{"formula": "orthorhombic tridymite (SiO2)", "sg": "C2221", "case": "-0.8% uniaxial strain along [100]", "xc": "r2SCAN", "volume [Å³/atom]": 15, "measured": "unstrained SiO2 (C2221): volume = 15.08 Å³/atom (diffraction)"}
{"formula": "Ge2SSe", "sg": "Pmn21", "case": "-1.6% biaxial strain in the (010) plane", "xc": "rev-vdW-DF2", "volume [Å³/atom]": 22}
{"formula": "rhombohedral In2Al2AsSb3", "sg": "R3m, no. 160", "xc": "PET-OMAD-S (machine-learned potential)", "volume [Å³/atom]": 30}
{"formula": "tetragonal Sr6CN2Te", "sg": "P4/mmm, no. 123", "case": "at p = 6 GPa", "xc": "PBEsol", "volume [Å³/atom]": 23}